| formula | space group | case | theory | result | expt. |
|---|---|---|---|---|---|
| ordered Ga1.5Al0.5O3 | R3 | +0.8% isotropic strain within the (0001) plane | HSE06@PBE | calculated band gap 5.0 eV | Ga1.5Al0.5O3 (alloy, monoclinic beta, C2/m): band gap 5.15 eV (film, XPS energy loss onset) |
| Ru3Co2Ni | P-3m1 | - | GGA-PBEsol | density of states within about 0.2 eV of the Fermi level 1.314 states/eV per atom; spin polarisation near the Fermi level -4.53 %; largest spin moment on one atom 1.051 μB | - |